[HSE06] MgCN2 [R-3m], Se_Mg center, dopant: Se, 6.25%: calculated largest eigenvalue gap in the neighborhood of the Fermi level = 3.234 eV, calculated gap between the highest occupied and lowest unoccupied levels = 3.234 eV
[OFR2] Sn3FeLa [I4mm], Ni_Fe center, 1/5 substitution: average DOS within approximately ±0.4 eV of the Fermi level = 0.559 states/eV per atom
[r²SCAN] MgRhZn, (001) film, about 14 Å thick (on the ordered crystal's own axes), with Cd for the outermost Mg: average DOS within approximately ±0.2 eV of the Fermi level = 0.423 states/eV per atom
[SOGGA] LiCu2AgCl4 [I-4]: electron effective mass = 0.31 mₑ
[r²SCAN] Li2EuGeS4 [I-42m], (100) surface, 13.0 Å film: net magnetic moment μ = 0.88 Bohr magnetons per atom
[vdW-DF3-opt2] Al2Ru3La5 [I213]: calculated gap between the highest occupied and lowest unoccupied levels = 0.000 eV
[HSE06] Fe2Sr2BaO6 [I4/mmm], (101) facet, slab thickness = 7.6 Å (remark: not the ground state): net magnetic moment μ = 0.91 Bohr magnetons per atom
[r²SCAN] Ga4ZnPt3Y2 [C222]: length of lattice vector a = 5.844 Å, lattice parameter b = 5.870 Å, unit-cell parameter c = 10.69 Å
[SevenNet-0 (machine-learned potential)] Ni3CoSi8 [Cmmm], neutral V_Ni center (site 2 of 2), 24-atom host supercell, chemical potentials taken from the elemental phases: E_form = 2.04 eV
[HSE06] PdCoTiZr [P4mm] (remark: doubtful: it includes the strain energy of another functional's geometry): formation energy = -0.36 eV/atom
[LDA] TiZrB4 [P6/mmm], Nb_Ti center, dopant: Nb, 25%: average DOS within approximately ±0.4 eV of the Fermi level = 0.163 states/eV per atom
[rVV10] Al3As2Sb [Pmn21]: electron effective mass = 0.34 mₑ
[HSE06] InGa2NAs2 [Imm2]: formation energy = -0.14 eV/atom
[PBEsol] Zn9Au2Ca3 [C2/m], neutral V_Zn center (9-fold site), 28-atom host supercell, chemical potentials taken from the elemental phases: E_form = 0.83 eV
[r²SCAN] Ga2SrB2O7 [R32]: formation energy = -2.53 eV/atom
[SCAN+rVV10] Mg5Zn [P4/mmm]: average DOS within approximately ±0.4 eV of the Fermi level = 0.390 states/eV per atom
[HSE06] Mo3Ta4 [R-3m]: average DOS within approximately ±0.2 eV of the Fermi level = 0.609 states/eV per atom
[r2SCAN+SOC] YScSe2 [P-3m1], neutral Sc-on-Se antisite, 36-atom cell: average DOS within approximately ±0.4 eV of the Fermi level = 0.681 states/eV per atom
[HSEsol] Zn2GeTe4 [I-42m], (101) facet, slab thickness = 5.3 Å: calculated minimum vertical band gap = 2.149 eV
[r²SCAN] hexagonal CdTe: length of lattice vector a = 4.632 Å, unit-cell parameter c = 7.595 Å; vs experiment: a = 4.57, c = 7.47 Å (wurtzite, 298 K)
[HSE06] Pd3ZnIn2 [P4/mmm] (remark: doubtful: it includes the strain energy of another functional's geometry): formation energy = -0.70 eV/atom
[HISS] CsIO3 [Pmn21], Ge substituting for I, 1 in 6: calculated largest eigenvalue gap in the neighborhood of the Fermi level = 3.412 eV, calculated gap between the highest occupied and lowest unoccupied levels = 2.069 eV, total magnetization of the cell = 1 Bohr magnetons, maximum site-projected spin moment = 0.409 Bohr magnetons; vs experiment: undoped CsIO3 (R3m): band gap 4.2 eV (powder)
[HSE06] Zn4CdS2Se3 [Imm2], I_S center (next to 4 Zn), 1/6 substitution: calculated largest eigenvalue gap in the neighborhood of the Fermi level = 2.011 eV, calculated gap between the highest occupied and lowest unoccupied levels = 0.000 eV
[PBEsol] MnNiSn [F-43m]: calculated E_gap = 0.00 eV